## ZrCl4 (zirconium(IV) chloride) in P2/c
DFT-LDA results
remark: doubtful
electron effective mass m*: 3.68 mₑ

## orthorhombic barium bromide in Pnma, under 2 GPa pressure
GGA-PBEsol results
maximum first-shell Ba–neighbour separation r_max: 3.572 Å
ΔV/V: -5.806 %

## FeCoPdRu in Pmmm, on the lattice of FeCoPdNi
GGA-PBEsol results
magnetization M: 0.89 μB/atom

## Sb2FeGaO6 in R3
GGA-PBEsol results
magnetization M: 0.50 μB/atom

## HfMoC2 in R-3m
revTPSS results
density of states N(E) averaged over approximately EF ± 0.2 eV: 0.310 states/eV per atom
⟨vF⟩: 5.214 10⁵ m/s

## Ti6AlSiC4 in P-6m2
SCAN results
remark: doubtful: it includes the strain energy of another functional's geometry
formation enthalpy: -0.93 eV atom⁻¹

## B1 scandium monoselenide, ε_[111] = +1.6%, uniaxial
r2SCAN meta-GGA results
atomic volume: 20.5 Å3/atom
observed: unstrained ScSe (Fm-3m): volume 20.09 Å³/atom (diffraction)

## HfZrN2 in P4/mmm, biaxial ε∥ = +0.8%, (001) plane
GGA-PBEsol results
density of states N(E) averaged over approximately EF ± 0.2 eV: 0.312 states/eV per atom
⟨vF⟩: 10.03 10⁵ m/s
ΔE vs. the undeformed cell: 2.644 meV atom⁻¹
⟨σ∥⟩ (tension positive): 5.003 GPa

## SnGeS2 in R-3m
HSE03 results
remark: doubtful: the step to a band edge, which was taken from another method's bands, may not hold here
calculated band gap Eg: 0.00 eV

## LiMnO2 (lithium manganese(III) oxide) in P-1, biaxial ε∥ = -3%, (001) plane
GGA-PBE results
magnetization M: 0.00 μB/atom

## Mg3Cd3Zn2S8 in C2/m, under 3 GPa pressure
GGA-PBE results
directionally averaged hole effective mass (harmonic mean): 0.535 mₑ

## HfWO4 in Pc
GGA-PBE results
formation enthalpy: -2.52 eV atom⁻¹

## TiNbRu2 in P4/mmm
AM05 results
atomic volume: 14.7 Å3/atom

## FeCoPdCu in Pmmm, +3% biaxial strain in the (001) plane, other dimensions held
GGA-PBEsol results
density of states N(E) averaged over approximately EF ± 0.2 eV: 0.905 states/eV per atom
⟨vF⟩: 2.722 10⁵ m/s
electron spin polarization in an energy window around EF: -64.71 %
highest spin moment of any atom: 2.991 μ_B
ΔE vs. the undeformed cell: 26.89 meV atom⁻¹
⟨σ∥⟩ (tension positive): 11.12 GPa

## Ga3Al3N4P2 in Cm, biaxial ε∥ = -1.2%, (001) plane
PET-MAD-S 1.6 (machine-learned potential) results
ΔE vs. the undeformed cell: 2.995 meV atom⁻¹
⟨σ∥⟩ (tension positive): -3.045 GPa

## InSbPAs in Pmm2, on the lattice of InGaPAs
GGA-PBEsol results
density of states N(E) averaged over approximately EF ± 0.2 eV: 0.487 states/eV per atom